{"formula": "ZnCuZr2", "sg": "P4/mmm", "xc": "r2SCAN meta-GGA", "remark": "without LO-TO splitting", "highest optical phonon frequency at Γ [cm^-1]": 187}
{"formula": "ZrRb2Cl2I4", "sg": "C2/m", "xc": "r2SCAN meta-GGA", "remark": "without LO-TO splitting", "highest optical phonon frequency at Γ [cm^-1]": 307}
{"formula": "SnHgAg2S3Se", "sg": "Cm", "case": "ε_[010] = -2%, uniaxial", "xc": "PET-MAD-S 1.6 (machine-learned potential)", "remark": "without LO-TO splitting", "highest optical phonon frequency at Γ [cm^-1]": 325}
{"formula": "AuAg4In", "sg": "P3m1", "xc": "DFT (PBEsol)", "remark": "without LO-TO splitting", "highest optical phonon frequency at Γ [cm^-1]": 175}
{"formula": "K2BaSnI6", "sg": "R3", "xc": "DFT (PBEsol)", "remark": "without LO-TO splitting", "highest optical phonon frequency at Γ [cm^-1]": 109}
{"formula": "AsSI", "sg": "C2/m", "xc": "rVV10", "remark": "without LO-TO splitting", "highest optical phonon frequency at Γ [cm^-1]": 337}
{"formula": "chalcopyrite zinc germanium arsenide", "sg": "I-42d", "case": "under biaxial strain of +3.6% in the (110) plane", "xc": "r2SCAN meta-GGA", "remark": "without LO-TO splitting", "highest optical phonon frequency at Γ [cm^-1]": 261, "experiment": "unstrained ZnGeAs2 (I-42d): highest zone-centre phonon = 276 cm⁻¹ (room-temperature micro-Raman)"}
{"formula": "PbCu5", "sg": "R32", "xc": "SevenNet-0 (machine-learned potential)", "remark": "without LO-TO splitting", "highest optical phonon frequency at Γ [cm^-1]": 200}
{"formula": "Zn2Zr3Y2", "sg": "R3m", "xc": "DFT (PBEsol)", "remark": "without LO-TO splitting", "highest optical phonon frequency at Γ [cm^-1]": 202}
{"formula": "ZrSe3", "sg": "P21/m", "case": "+1% uniaxial strain along [010]", "xc": "r²SCAN+D3(BJ)", "remark": "without LO-TO splitting", "highest optical phonon frequency at Γ [cm^-1]": 303, "experiment": "unstrained ZrSe3 (ZrSe3 type, P21/m): highest zone-centre phonon = 302 cm⁻¹ (Ag mode, Se-Se pair stretch, Raman)"}
{"formula": "BiAuS2", "sg": "R-3m", "case": "(0001) plane strained biaxially by +1.5%, remaining dimensions unchanged", "xc": "WC", "remark": "without LO-TO splitting", "highest optical phonon frequency at Γ [cm^-1]": 377}
{"formula": "Cu2GaPSe4", "sg": "I-42m", "xc": "r2SCAN meta-GGA", "remark": "without LO-TO splitting", "highest optical phonon frequency at Γ [cm^-1]": 245}